Relaxed structures from a DFT study of Ni on Dy's site in Dy2O3 (Ia-3)

They can include metastable forms and reference structures, such as a clean host or a free molecule. Learned potentials proposed many of the starting structures, and made any amorphous part.

A periodic cell (Dy31NiO48, charge +3), relaxed in DD-RSH-CAM with forces of up to 0.26 eV/Å left:
80
Lattice="0 0 -10.5989 0 10.5989 0 10.5989 0 0" pbc="T T T"
Ni 10.404 0.198 -10.586
Dy 7.941 2.289 -10.579
Dy 2.858 8.16 -10.585
Dy 2.613 2.979 -10.548
O 9.241 9.502 -9.786
O 1.157 9.743 -9.797
O 3.825 1.38 -9.565
O 1.505 6.739 -9.551
O 6.827 3.923 -9.547
O 9.749 1.379 -9.4
O 6.344 6.825 -9.259
O 1.034 3.864 -9.221
O 4.194 9.109 -9.193
O 6.699 1.058 -9.104
O 3.916 4.257 -9.123
O 9.226 6.467 -9.114
Dy 10.588 7.958 -8.371
Dy 5.32 2.685 -8.29
Dy 8.318 -0.001 -7.974
Dy 7.622 5.324 -7.954
Dy 3.082 0.086 -7.906
Dy 2.318 5.322 -7.936
Dy 0.056 2.639 -7.64
Dy 5.304 7.934 -7.594
O 9.248 4.227 -6.854
O 1.383 0.959 -6.829
O 3.912 6.367 -6.773
O 6.688 9.564 -6.819
O 4.256 1.482 -6.677
O 6.36 3.817 -6.685
O 1.026 6.844 -6.702
O 9.585 9.115 -6.744
O 9.143 1.362 -6.413
O 1.5 3.886 -6.37
O 6.795 6.675 -6.353
O 3.787 9.25 -6.329
Dy 7.952 8.295 -5.352
Dy 2.654 2.303 -5.274
Dy 7.955 2.97 -5.33
Dy 0.002 5.267 -5.34
Dy 5.299 5.289 -5.306
Dy 2.645 7.623 -5.269
Dy 0.009 10.594 -5.285
Dy 5.321 10.588 -5.277
O 3.815 3.891 -4.263
O 9.12 6.672 -4.273
O 6.826 1.347 -4.24
O 1.499 9.223 -3.999
O 1.047 1.496 -3.876
O 9.549 3.778 -3.938
O 4.23 6.766 -3.931
O 6.377 9.095 -3.933
O 6.678 4.242 -3.815
O 1.349 6.32 -3.815
O 9.236 9.537 -3.829
O 3.902 1.024 -3.746
Dy 10.507 7.851 -3.058
Dy 5.327 2.644 -2.985
Dy 2.979 5.237 -2.676
Dy 8.277 5.268 -2.673
Dy 2.301 0.087 -2.572
Dy 7.625 10.544 -2.643
Dy 5.303 7.923 -2.358
Dy 10.547 2.637 -2.264
O 1.349 4.184 -1.497
O 6.707 6.369 -1.505
O 3.859 9.512 -1.48
O 6.413 1.485 -1.374
O 4.227 3.746 -1.366
O 9.582 6.811 -1.379
O 9.304 0.825 -1.264
O 3.839 6.614 -1.078
O 6.735 9.225 -1.064
O 9.085 3.903 -1.046
O 1.153 1.277 -0.794
O 0.89 9.351 -0.564
Dy 7.942 7.665 -0.058
Dy 5.312 0.021 -0.01
Dy 5.342 5.254 -0.027
Dy 10.593 5.3 -0.01

A periodic cell (Dy31NiO48, charge +3), relaxed in DD-RSH-CAM with forces of up to 0.14 eV/Å left:
80
Lattice="0 0 -10.5989 0 10.5989 0 10.5989 0 0" pbc="T T T"
Dy 2.612 2.967 -10.588
Dy 0.017 5.304 -10.595
Ni 10.513 0.352 -10.515
Dy 7.953 2.37 -10.526
Dy 2.868 8.157 -10.543
O 9.001 9.418 -9.727
O 3.818 1.363 -9.597
O 1.21 9.609 -9.558
O 6.811 3.928 -9.548
O 1.538 6.678 -9.517
O 6.304 6.777 -9.252
O 9.556 1.509 -9.249
O 1.041 3.827 -9.228
O 4.265 9.122 -9.201
O 6.671 1.063 -9.103
O 3.917 4.233 -9.122
O 9.224 6.468 -9.108
Dy 5.294 2.664 -8.288
Dy 0.05 7.89 -8.298
Dy 3.037 0.054 -7.966
Dy 8.269 0.093 -7.878
Dy 2.341 5.278 -7.933
Dy 7.609 5.314 -7.945
Dy 0.021 2.641 -7.63
Dy 5.298 7.936 -7.594
O 1.373 0.965 -6.844
O 9.231 4.245 -6.839
O 3.914 6.36 -6.772
O 9.575 9.134 -6.784
O 6.664 9.568 -6.796
O 4.232 1.462 -6.71
O 6.35 3.808 -6.691
O 1.032 6.837 -6.692
O 1.504 3.904 -6.353
O 6.8 6.674 -6.356
O 3.747 9.237 -6.358
O 9.147 1.369 -6.307
Dy 7.954 8.292 -5.369
Dy 2.659 2.306 -5.307
Dy 7.945 2.986 -5.316
Dy 0.002 5.271 -5.343
Dy 5.299 5.288 -5.31
Dy 2.648 7.62 -5.264
Dy 0.039 10.592 -5.278
Dy 5.271 10.582 -5.305
O 6.786 1.337 -4.285
O 3.829 3.889 -4.271
O 9.12 6.682 -4.277
O 9.549 3.817 -3.959
O 6.351 9.077 -3.957
O 1.498 9.21 -3.995
O 1.067 1.506 -3.929
O 4.239 6.777 -3.938
O 3.914 1.031 -3.764
O 6.678 4.236 -3.815
O 1.352 6.317 -3.818
O 9.234 9.525 -3.836
Dy 10.51 7.845 -3.052
Dy 5.333 2.636 -2.991
Dy 3.001 5.25 -2.687
Dy 8.281 5.268 -2.68
Dy 7.579 10.516 -2.731
Dy 2.336 0.1 -2.581
Dy 5.295 7.912 -2.354
Dy 0.044 2.745 -2.347
O 9.3 0.975 -1.501
O 1.377 4.271 -1.494
O 6.674 6.322 -1.519
O 3.889 9.501 -1.48
O 6.507 1.476 -1.392
O 4.238 3.731 -1.377
O 9.564 6.797 -1.38
O 9.119 3.912 -1.065
O 3.839 6.61 -1.088
O 6.796 9.207 -1.063
O 1.29 1.36 -0.998
O 0.961 9.265 -0.377
Dy 7.877 7.547 -0.066
Dy 5.341 0.015 -0.015
Dy 5.299 5.235 -0.027

A periodic cell (Dy31NiO48, charge +2, net moment 1 μB), relaxed in DD-RSH-CAM with forces of up to 0.12 eV/Å left:
80
Lattice="0 0 -10.5989 0 10.5989 0 10.5989 0 0" pbc="T T T"
Ni 0.006 0.006 -10.593
Dy 5.305 0.007 -10.593
Dy 7.882 2.345 -10.593
Dy 2.645 2.978 -10.55
Dy 0.005 5.305 -10.593
Dy 5.305 5.306 -10.593
Dy 2.729 8.265 -10.592
O 9.279 9.356 -9.712
O 3.836 1.385 -9.55
O 6.799 3.954 -9.531
O 1.516 6.697 -9.546
O 9.653 1.433 -9.417
O 1.315 9.687 -9.358
O 1.045 3.831 -9.217
O 6.362 6.836 -9.233
O 4.221 9.121 -9.206
O 6.702 1.066 -9.1
O 3.919 4.252 -9.101
O 9.242 6.426 -9.101
Dy 5.313 2.675 -8.267
Dy 0.032 7.972 -8.345
Dy 8.315 10.573 -7.99
Dy 3.009 0.06 -7.949
Dy 2.322 5.324 -7.932
Dy 7.623 5.335 -7.938
Dy 0.066 2.685 -7.604
Dy 5.293 7.954 -7.598
O 1.374 1.026 -6.791
O 9.253 4.256 -6.812
O 3.925 6.363 -6.776
O 6.693 9.568 -6.817
O 4.239 1.491 -6.674
O 6.363 3.823 -6.668
O 1.049 6.829 -6.671
O 9.574 9.113 -6.714
O 9.124 1.376 -6.46
O 1.487 3.909 -6.349
O 6.802 6.694 -6.336
O 3.783 9.255 -6.344
Dy 0.006 0.006 -5.294
Dy 5.305 0.007 -5.294
Dy 2.651 2.304 -5.266
Dy 7.959 2.982 -5.319
Dy 0.006 5.305 -5.293
Dy 5.306 5.306 -5.293
Dy 2.651 7.63 -5.269
Dy 7.959 8.307 -5.32
O 3.809 3.918 -4.252
O 6.828 1.356 -4.243
O 9.124 6.702 -4.239
O 1.487 9.235 -4.126
O 1.036 1.497 -3.874
O 9.56 3.782 -3.916
O 4.246 6.789 -3.919
O 6.371 9.122 -3.914
O 3.917 1.042 -3.77
O 6.685 4.248 -3.81
O 1.357 6.356 -3.775
O 9.236 9.585 -3.797
Dy 5.316 2.657 -2.989
Dy 10.544 7.927 -2.982
Dy 8.288 5.288 -2.655
Dy 2.296 0.039 -2.596
Dy 2.987 5.275 -2.649
Dy 7.601 10.55 -2.638
Dy 5.299 7.936 -2.32
Dy 10.579 2.639 -2.242
O 1.368 4.186 -1.486
O 6.691 6.359 -1.486
O 3.909 9.545 -1.487
O 6.391 1.491 -1.381
O 4.249 3.776 -1.354
O 9.566 6.78 -1.37
O 9.296 0.923 -1.23
O 0.959 9.178 -1.169
O 3.812 6.657 -1.058
O 9.094 3.913 -1.042
O 6.774 9.226 -1.037
O 1.331 1.256 -0.875
Dy 7.966 7.634 -0.037

A periodic cell (Dy31NiO48, charge +1), relaxed in DD-RSH-CAM:
80
Lattice="0 0 -10.5989 0 10.5989 0 10.5989 0 0" pbc="T T T"
Ni 0.005 0.006 -10.593
Dy 5.305 0.007 -10.593
Dy 8.021 2.23 -10.553
Dy 0.006 5.305 -10.593
Dy 5.305 5.306 -10.593
Dy 2.63 2.966 -10.541
O 9.334 9.381 -9.816
O 6.84 3.917 -9.552
O 1.503 6.736 -9.566
O 3.853 1.388 -9.55
O 9.829 1.276 -9.369
O 1.23 9.829 -9.323
O 1.049 3.853 -9.211
O 6.369 6.835 -9.244
O 4.165 9.119 -9.232
O 6.736 1.033 -9.096
O 3.925 4.249 -9.094
O 9.244 6.446 -9.107
Dy 0.045 8.021 -8.369
Dy 5.338 2.664 -8.283
Dy 2.965 0.058 -7.968
Dy 7.632 5.327 -7.954
Dy 8.38 10.566 -8.009
Dy 2.315 5.339 -7.935
Dy 0.058 2.631 -7.633
Dy 5.282 7.965 -7.62
O 9.256 4.243 -6.822
O 3.926 6.368 -6.776
O 6.694 9.563 -6.829
O 1.387 1.049 -6.746
O 4.248 1.505 -6.674
O 6.367 3.823 -6.673
O 1.047 6.841 -6.682
O 9.577 9.108 -6.724
O 9.119 1.367 -6.433
O 1.505 3.926 -6.35
O 6.789 6.685 -6.357
O 3.777 9.256 -6.356
Dy 0.006 0.006 -5.294
Dy 5.306 0.007 -5.294
Dy 2.664 2.316 -5.26
Dy 7.965 2.979 -5.317
Dy 0.006 5.305 -5.293
Dy 5.306 5.306 -5.293
Dy 2.645 7.633 -5.271
Dy 7.947 8.295 -5.326
O 6.834 1.355 -4.23
O 3.822 3.926 -4.231
O 9.106 6.685 -4.237
O 1.492 9.244 -4.153
O 1.033 1.503 -3.863
O 9.563 3.77 -3.905
O 4.242 6.789 -3.914
O 6.361 9.107 -3.914
O 3.917 1.047 -3.758
O 6.685 4.243 -3.81
O 1.355 6.369 -3.764
O 9.223 9.562 -3.842
Dy 5.327 2.645 -2.967
Dy 10.552 7.981 -2.953
Dy 8.295 5.273 -2.652
Dy 2.23 0.046 -2.578
Dy 2.978 5.283 -2.634
Dy 7.645 10.552 -2.618
Dy 5.273 7.947 -2.304
Dy 10.566 2.59 -2.218
O 1.366 4.166 -1.48
O 6.685 6.362 -1.493
O 3.874 9.578 -1.492
O 6.446 1.492 -1.355
O 9.562 6.758 -1.375
O 9.38 0.783 -1.265
O 4.242 3.777 -1.343
O 0.782 9.335 -1.218
O 9.107 3.875 -1.022
O 3.769 6.694 -1.036
O 6.757 9.224 -1.037
O 1.276 1.23 -0.77
Dy 7.981 7.646 -0.047
Dy 2.59 8.381 -0.033

A periodic cell (Dy31NiO48, charge +1), relaxed in DD-RSH-CAM with forces of up to 0.23 eV/Å left:
80
Lattice="0 0 -10.5989 0 10.5989 0 10.5989 0 0" pbc="T T T"
Dy 5.287 0.012 -10.582
Dy 7.922 2.318 -10.554
Dy 2.644 2.971 -10.574
Dy 0.001 5.338 -10.58
Dy 5.279 5.302 -10.586
O 9.187 9.348 -9.675
O 3.832 1.391 -9.535
O 6.825 3.941 -9.538
O 1.509 6.68 -9.538
O 9.616 1.282 -9.408
O 1.024 3.819 -9.233
O 6.348 6.812 -9.24
O 4.256 9.128 -9.226
O 6.686 1.072 -9.077
O 3.93 4.258 -9.085
O 9.228 6.508 -9.104
O 1.367 9.607 -9.136
Dy 5.3 2.671 -8.258
Dy 0.1 7.995 -8.265
Dy 2.975 0.019 -7.963
Dy 8.284 0.02 -7.915
Dy 2.318 5.302 -7.936
Dy 7.63 5.347 -7.941
Dy 0.04 2.634 -7.644
Dy 5.286 7.963 -7.611
O 1.371 1.055 -6.773
O 9.252 4.252 -6.831
O 3.925 6.356 -6.786
O 6.669 9.566 -6.792
O 4.248 1.518 -6.652
O 6.369 3.838 -6.671
O 1.054 6.812 -6.667
O 9.543 9.12 -6.697
O 9.105 1.395 -6.411
O 1.479 3.907 -6.364
O 6.794 6.693 -6.346
O 3.789 9.24 -6.35
Dy 0.007 0.015 -5.288
Dy 5.271 0.012 -5.297
Dy 2.643 2.313 -5.271
Dy 7.958 3.003 -5.309
Dy 0.007 5.299 -5.289
Dy 5.303 5.312 -5.295
Dy 2.65 7.625 -5.279
Dy 7.951 8.29 -5.306
O 6.811 1.367 -4.255
O 9.102 6.679 -4.252
O 3.808 3.935 -4.248
O 1.477 9.24 -4.241
O 1.022 1.504 -3.888
O 9.57 3.785 -3.911
O 4.251 6.803 -3.917
O 6.347 9.113 -3.911
O 3.92 1.052 -3.777
O 6.679 4.251 -3.807
O 1.366 6.359 -3.785
O 9.218 9.603 -3.783
Dy 5.303 2.657 -2.986
Dy 10.596 7.981 -2.955
Dy 8.304 5.279 -2.659
Dy 7.55 10.541 -2.668
Dy 2.271 0.008 -2.595
Dy 2.99 5.302 -2.645
Dy 5.267 7.946 -2.297
Dy 0.055 2.666 -2.238
O 1.368 4.26 -1.48
O 6.676 6.343 -1.492
O 3.927 9.57 -1.485
O 6.426 1.503 -1.374
O 4.253 3.79 -1.358
O 9.535 6.771 -1.379
O 9.357 0.833 -1.337
O 1.01 9.14 -1.33
O 1.469 1.352 -0.976
O 9.118 3.879 -1.029
O 3.795 6.677 -1.039
O 6.772 9.225 -1.034
Dy 7.906 7.588 -0.072
Dy 2.625 8.331 -0.002
Ni 0.214 10.554 -0.001

A periodic cell (Dy31NiO48, net moment 1 μB), relaxed in DD-RSH-CAM with forces of up to 0.14 eV/Å left:
80
Lattice="0 0 -10.5989 0 10.5989 0 10.5989 0 0" pbc="T T T"
Dy 2.625 2.962 -10.561
Dy 2.606 8.355 -10.578
O 9.264 9.322 -9.731
O 3.833 1.374 -9.552
O 6.816 3.916 -9.564
O 1.507 6.675 -9.566
O 9.728 1.345 -9.343
O 1.046 3.823 -9.217
O 6.364 6.813 -9.243
O 4.249 9.102 -9.231
O 6.725 1.033 -9.116
O 3.924 4.238 -9.1
O 9.23 6.403 -9.122
O 1.398 9.576 -9.093
Dy 5.329 2.645 -8.297
Dy 0.054 7.992 -8.337
Dy 2.981 0.006 -7.96
Dy 7.624 5.309 -7.972
Dy 8.365 10.574 -8.016
Dy 2.313 5.309 -7.943
Dy 0.042 2.623 -7.632
Dy 5.3 7.953 -7.616
O 1.386 1.048 -6.759
O 9.246 4.238 -6.827
O 3.927 6.351 -6.791
O 6.691 9.557 -6.832
O 4.265 1.513 -6.661
O 6.359 3.813 -6.683
O 1.054 6.807 -6.673
O 9.564 9.104 -6.713
O 9.113 1.365 -6.415
O 1.498 3.914 -6.351
O 6.796 6.667 -6.359
O 3.795 9.227 -6.344
Dy 2.658 2.302 -5.277
Dy 7.952 2.981 -5.324
Dy 0.001 5.297 -5.302
Dy 5.299 5.296 -5.302
Dy 2.646 7.612 -5.281
Dy 7.941 8.293 -5.327
Dy 0 10.597 -5.302
Dy 5.3 10.597 -5.303
O 6.804 1.367 -4.26
O 9.102 6.68 -4.252
O 3.803 3.928 -4.244
O 1.487 9.229 -4.189
O 1.036 1.491 -3.891
O 9.545 3.787 -3.93
O 4.24 6.782 -3.921
O 6.334 9.081 -3.943
O 3.908 1.036 -3.773
O 6.673 4.243 -3.813
O 1.353 6.356 -3.775
O 9.212 9.546 -3.845
Dy 5.299 2.641 -2.989
Dy 10.555 7.971 -2.972
Dy 8.287 5.286 -2.66
Dy 2.234 0.02 -2.59
Dy 2.975 5.285 -2.632
Dy 7.618 10.589 -2.644
Dy 10.544 2.603 -2.268
Dy 5.271 7.948 -2.305
O 9.199 1.022 -1.515
O 1.369 4.188 -1.481
O 6.676 6.356 -1.503
O 3.874 9.56 -1.488
O 6.349 1.492 -1.373
O 4.236 3.78 -1.36
O 9.554 6.771 -1.386
O 0.872 9.25 -1.26
O 6.767 9.221 -1.052
O 9.092 3.919 -1.037
O 3.782 6.677 -1.041
O 1.335 1.27 -0.87
Dy 7.994 2.237 -0.025
Dy 0 5.296 -0.003
Dy 5.3 5.298 -0.003
Dy 7.975 7.633 -0.041
Ni 0.003 10.594 0.001
Dy 5.3 10.596 -0.003

A periodic cell (Dy31NiO48, net moment 3 μB), relaxed in DD-RSH-CAM with forces of up to 0.12 eV/Å left:
80
Lattice="0 0 -10.5989 0 10.5989 0 10.5989 0 0" pbc="T T T"
Dy 8.013 2.234 -10.572
Dy 2.621 2.959 -10.573
O 9.239 9.31 -9.726
O 3.837 1.378 -9.555
O 6.822 3.914 -9.557
O 1.496 6.709 -9.569
O 9.725 1.353 -9.312
O 1.048 3.834 -9.219
O 6.359 6.817 -9.244
O 4.199 9.108 -9.238
O 1.297 9.71 -9.233
O 6.711 1.03 -9.105
O 3.925 4.248 -9.099
O 9.234 6.398 -9.114
Dy 0.027 8.01 -8.365
Dy 5.321 2.654 -8.293
Dy 2.962 0.026 -7.976
Dy 7.62 5.311 -7.963
Dy 8.362 10.569 -8.013
Dy 2.31 5.321 -7.948
Dy 0.027 2.62 -7.64
Dy 5.282 7.955 -7.626
O 1.378 1.046 -6.764
O 9.24 4.238 -6.819
O 3.925 6.354 -6.789
O 6.683 9.55 -6.827
O 4.251 1.502 -6.674
O 6.359 3.808 -6.676
O 1.043 6.82 -6.686
O 9.566 9.101 -6.713
O 9.109 1.362 -6.403
O 1.502 3.924 -6.354
O 6.788 6.674 -6.359
O 3.781 9.239 -6.359
Dy 2.654 2.306 -5.281
Dy 7.959 2.975 -5.314
Dy 0.001 5.296 -5.3
Dy 5.299 5.297 -5.302
Dy 2.64 7.617 -5.291
Dy 7.946 8.29 -5.322
Dy 0 10.596 -5.302
Dy 5.3 10.598 -5.303
O 9.098 6.67 -4.251
O 6.819 1.355 -4.243
O 3.811 3.92 -4.245
O 1.491 9.232 -4.201
O 1.033 1.493 -3.892
O 9.555 3.772 -3.918
O 4.241 6.787 -3.927
O 6.347 9.093 -3.93
O 3.916 1.042 -3.778
O 6.675 4.24 -3.814
O 1.359 6.358 -3.783
O 9.221 9.549 -3.84
Dy 5.315 2.639 -2.98
Dy 10.571 7.975 -2.963
Dy 8.291 5.274 -2.656
Dy 2.236 0.026 -2.59
Dy 2.979 5.281 -2.642
Dy 7.639 10.568 -2.627
Dy 5.28 7.94 -2.308
Dy 10.574 2.583 -2.239
O 1.366 4.196 -1.49
O 6.674 6.345 -1.505
O 3.887 9.564 -1.5
O 9.302 0.886 -1.372
O 6.4 1.487 -1.366
O 4.241 3.777 -1.36
O 9.552 6.76 -1.384
O 0.876 9.24 -1.291
O 9.102 3.885 -1.035
O 3.776 6.68 -1.048
O 6.762 9.217 -1.049
O 1.361 1.283 -0.875
Dy 0 5.296 -0.003
Dy 5.299 5.298 -0.002
Dy 7.978 7.636 -0.031
Dy 2.587 8.359 -0.03
Ni 0.001 10.596 -0.002
Dy 5.3 10.596 -0.003

A periodic cell (Dy31NiO48, charge -3), relaxed in DD-RSH-CAM:
80
Lattice="0 0 -10.5989 0 10.5989 0 10.5989 0 0" pbc="T T T"
Dy 2.595 2.924 -10.582
O 3.882 1.387 -9.566
O 6.802 3.913 -9.589
O 1.487 6.686 -9.564
Ni 0.25 0.317 -9.372
O 8.846 9.058 -9.368
O 9.495 1.577 -9.278
O 1.038 3.865 -9.216
O 6.317 6.761 -9.245
O 4.266 9.123 -9.229
O 6.689 1.045 -9.128
O 3.942 4.257 -9.09
O 9.216 6.288 -9.127
O 1.391 9.495 -9.095
Dy 5.327 2.64 -8.318
Dy 10.536 7.99 -8.334
Dy 8.307 0.002 -7.989
Dy 2.933 0.066 -8.007
Dy 2.3 5.312 -7.979
Dy 7.616 5.266 -7.981
Dy 0.087 2.554 -7.65
Dy 5.3 7.965 -7.638
O 9.23 4.223 -6.824
O 3.939 6.343 -6.815
O 6.666 9.549 -6.801
O 4.269 1.524 -6.684
O 6.36 3.793 -6.675
O 1.03 6.789 -6.71
O 1.457 1.032 -6.635
O 9.546 9.058 -6.63
O 1.53 3.925 -6.36
O 6.793 6.653 -6.374
O 3.787 9.223 -6.383
O 9.132 1.373 -6.341
Dy 2.65 2.296 -5.262
Dy 7.981 2.971 -5.305
Dy 5.301 5.29 -5.312
Dy 10.596 5.276 -5.347
Dy 2.632 7.601 -5.342
Dy 7.939 8.274 -5.314
Dy 5.277 10.588 -5.338
Dy 10.589 10.583 -5.299
O 6.769 1.361 -4.299
O 9.078 6.627 -4.301
O 1.468 9.194 -4.348
O 3.813 3.942 -4.241
O 1.015 1.473 -3.959
O 9.577 3.809 -3.951
O 4.246 6.796 -3.952
O 6.307 9.076 -3.968
O 1.375 6.306 -3.859
O 3.931 1.019 -3.832
O 6.672 4.231 -3.816
O 9.201 9.509 -3.811
Dy 5.277 2.625 -2.994
Dy 0.012 7.929 -3.018
Dy 7.607 0.002 -2.677
Dy 8.303 5.274 -2.665
Dy 2.982 5.307 -2.636
Dy 2.288 10.548 -2.637
Dy 0.041 2.598 -2.304
Dy 5.292 7.944 -2.321
O 9.072 1.249 -1.761
O 1.252 8.87 -1.563
O 1.378 4.32 -1.478
O 6.645 6.306 -1.542
O 3.978 9.56 -1.506
O 6.282 1.465 -1.396
O 4.244 3.796 -1.377
O 9.53 6.791 -1.408
O 1.734 1.516 -1.319
O 6.799 9.199 -1.086
O 9.113 3.967 -1.043
O 3.817 6.668 -1.047
Dy 7.997 2.274 -0.087
Dy 0.005 5.313 -0.017
Dy 5.286 5.269 -0.019
Dy 7.936 7.587 -0.016
Dy 2.61 8.311 -0.024
Dy 5.32 10.58 -0.004

A periodic cell (Dy31NiO48, charge -3), relaxed in DD-RSH-CAM with forces of up to 0.15 eV/Å left:
80
Lattice="0 0 -10.5989 0 10.5989 0 10.5989 0 0" pbc="T T T"
Dy 2.565 2.904 -10.545
O 3.916 1.387 -9.598
O 6.797 3.916 -9.583
O 1.5 6.669 -9.562
Ni 0.284 0.322 -9.51
O 9.003 9.162 -9.449
O 9.426 1.615 -9.212
O 0.998 3.9 -9.214
O 6.337 6.782 -9.244
O 4.282 9.124 -9.233
O 6.679 1.033 -9.127
O 3.933 4.254 -9.09
O 9.215 6.323 -9.121
O 1.447 9.416 -9.04
Dy 5.325 2.637 -8.324
Dy 10.564 7.979 -8.319
Dy 8.308 0.004 -7.995
Dy 2.94 0.076 -8.03
Dy 2.292 5.3 -7.972
Dy 7.621 5.275 -7.978
Dy 0.081 2.564 -7.662
Dy 5.294 7.96 -7.633
O 9.231 4.234 -6.818
O 3.931 6.343 -6.812
O 6.669 9.548 -6.816
O 1.407 0.989 -6.673
O 4.259 1.51 -6.694
O 6.358 3.792 -6.679
O 1.036 6.779 -6.693
O 9.542 9.077 -6.644
O 1.516 3.905 -6.356
O 6.786 6.649 -6.369
O 3.796 9.219 -6.373
O 9.115 1.37 -6.34
Dy 2.641 2.277 -5.285
Dy 7.973 2.979 -5.306
Dy 5.291 5.281 -5.316
Dy 10.593 5.272 -5.333
Dy 2.636 7.604 -5.329
Dy 7.941 8.268 -5.32
Dy 5.278 10.582 -5.334
Dy 10.58 10.581 -5.291
O 6.768 1.363 -4.303
O 3.795 3.925 -4.251
O 9.076 6.627 -4.298
O 1.465 9.195 -4.334
O 1.016 1.479 -3.961
O 6.313 9.069 -3.975
O 9.568 3.805 -3.944
O 4.251 6.785 -3.946
O 3.92 1.009 -3.84
O 6.659 4.235 -3.808
O 1.372 6.306 -3.844
O 9.194 9.505 -3.812
Dy 5.263 2.619 -2.997
Dy 0.009 7.934 -3.01
Dy 7.606 0.005 -2.678
Dy 8.294 5.282 -2.657
Dy 2.982 5.293 -2.628
Dy 2.283 10.544 -2.626
Dy 0.033 2.602 -2.3
Dy 5.3 7.94 -2.321
O 9.08 1.238 -1.744
O 1.372 4.312 -1.474
O 6.659 6.323 -1.523
O 1.243 8.876 -1.542
O 3.978 9.554 -1.516
O 6.288 1.469 -1.405
O 4.253 3.797 -1.378
O 9.521 6.802 -1.405
O 1.699 1.496 -1.289
O 6.811 9.206 -1.089
O 9.105 3.969 -1.043
O 3.822 6.661 -1.049
Dy 7.99 2.276 -0.082
Dy 0.001 5.321 -0.02
Dy 5.291 5.274 -0.019
Dy 7.965 7.632 -0.004
Dy 2.621 8.3 -0.019
Dy 5.321 10.581 -0.018
